Simulation summary

Magnéli phase V5O9, +1.6% biaxial strain in the (001) plane / DFT-PBEsol / magnetic moment 0.50 μB per atom
MoCoSi (F-43m, No. 216) / DFT-PBE / magnetic moment 0.23 μB per atom
VTaSe4 (P-6m2, No. 187), +1.6% biaxial strain in the (0001) plane / LDA (VWN) / magnetic moment 0.13 μB per atom
CoAg2Al (P3m1, No. 156) / DFT-PBEsol (remark: doubtful) / magnetic moment 0.27 μB per atom
MnFe2CoNi8 (C2/m, No. 12), +2% uniaxial strain along [100], other dimensions held / DFT-PBEsol / magnetic moment 1.28 μB per atom
CuRuCoNi (F-43m, No. 216) / DFT-PBE / magnetic moment 0.97 μB per atom
Li2IrFeO4 (R-3m), at 1.5 GPa / DFT-PBEsol / magnetic moment 0.59 μB per atom
Fe3Co2Pd5 (C2/m, No. 12), +1.6% biaxial strain in the (100) plane / DFT-PBE / magnetic moment 1.46 μB per atom
BaMnO3 (barium manganite) (P6_3mc, No. 186) / DFT-r2SCAN / magnetic moment 0.60 μB per atom
La2MnAl8 (P4/mmm) / DFT-PBEsol / magnetic moment 0.14 μB per atom
C15 NbCo2 (Fd-3m), +3% biaxial strain in the (001) plane, other dimensions held / DFT-PBE / magnetic moment 0.24 μB per atom
LiHgFeF6 (P-31c) / DFT-r2SCAN / magnetic moment 0.00 μB per atom
CoAl (P2/m) / DFT-PBEsol / magnetic moment 0.17 μB per atom
MnCoNi6 (P4/mmm) / WC / magnetic moment 1.12 μB per atom
NaB2VO6 (Pmn2_1, No. 31) / PBE+U / magnetic moment 0.00 μB per atom
CoCu2 (I4/mmm, No. 139), +2.4% shear strain between [001] and [100] / DFT-PBEsol / magnetic moment 0.52 μB per atom
Sr5Cr2BiO10 (I4/mmm, No. 139) / PBE+U / magnetic moment 0.00 μB per atom
VSi3 (Pm-3n) / DFT-PBE / magnetic moment 0.32 μB per atom
rhombohedral bismuth ferrite, +0.75% biaxial strain in the (0001) plane / PBE+U / magnetic moment 0.00 μB per atom; vs measured: BiFeO3 (perovskite): saturation moment per atom 0.01 μB (in a saturating field, 5 K, weak ferromagnetism of canted antiferromagnet, epitaxial film, SQUID magnetometry)
CrVS2Se2 (P3m1, No. 156) / DFT (LDA) / magnetic moment 0.07 μB per atom
Ca3Co3Cu5Sn4 (Cc) / DFT-PBE / magnetic moment 0.00 μB per atom
Ba4Ni2Ga2O9 (Fmmm, No. 69) / PBE+U / magnetic moment 0.00 μB per atom
RbCdCrF6 (Imma, No. 74) / DFT-r2SCAN / magnetic moment 0.00 μB per atom
Mn6SnGeC2 (P4/mmm, No. 123), -4.5% biaxial strain in the (001) plane, other dimensions held / DFT-PBEsol / magnetic moment 0.53 μB per atom; vs measured: unstrained MnSn0.166667Ge0.166667C0.333333 (alloy, Pm-3m): saturation moment per atom 0.144 μB (1.8 K, isothermal magnetization M(H))
TiVO4, 2D slab, +1.5% uniaxial strain in its plane, at right angles to a shortest lattice vector / DFT-PBE / magnetic moment 0.17 μB per atom
CaMn2Sb2 (P-3m1, No. 164), at 6 GPa / DFT (LDA) / magnetic moment 0.00 μB per atom
MnPtAgGe (F-43m, No. 216) / DFT-PBEsol / magnetic moment 1.02 μB per atom
K4Cu3NiF12 (Im-3m, No. 229) / DFT-r2SCAN / magnetic moment 0.05 μB per atom
Fe5Rh4Ni (P4/m, No. 83) / AM05 / magnetic moment 2.02 μB per atom
lepidocrocite (HFeO2) (Cmcm), at 2.5 GPa / DFT-r2SCAN (remark: not the ground state) / magnetic moment 1.25 μB per atom
FeMn2Pb2O8 (P2_1/m, No. 11) / DFT-r2SCAN / magnetic moment 0.00 μB per atom
MnFePtNi5 (Pmm2, No. 25) / DFT-r2SCAN / magnetic moment 1.34 μB per atom